First-principles data

crystal	space group	case	functional	cell volume per atom [Å3/atom]	observed
ZrAlFe4	Pmma	2 + 2 superlattice	MACE-MPA-0 (machine-learned potential)	14	-
HfScV2Al4Sb4	C222	2 + 2 superlattice	MACE-MPA-0 (machine-learned potential)	19	-
MoReS₂TeSe	Pm	2:2 superlattice	PBE+D3(BJ)	19	-
anatase-type tin(IV) oxide	I4₁/amd	-	PET-MAD-S 1.6 (machine-learned potential)	14	SnO2 (P42/mnm): volume = 11.97 Å³/atom (diffraction)
Li2CuHgSb2	P3m1	4 + 4 superlattice	SevenNet-0 (machine-learned potential)	21	-
SnGeTe2	R3m	1 + 1 superlattice	PBEsol	29	-
fluorite-type cobalt disilicide	-	-	LDA	12	volume = 12.87 Å³/atom (diffraction)
Zr₂N	P4₂/mnm	-	PBEsol	16	-
TaNbTiCN₂	Pm	1:1 superlattice	r²SCAN	11	-
AgAuCuIn	Pmm2	1 + 1 superlattice	MACE-MPA-0 (machine-learned potential)	18	-
Mg₃In₃SiGe	Pm	1:1 superlattice	PBE	23	-
Bi2Zn	I4/mmm	-	PBEsol	26	-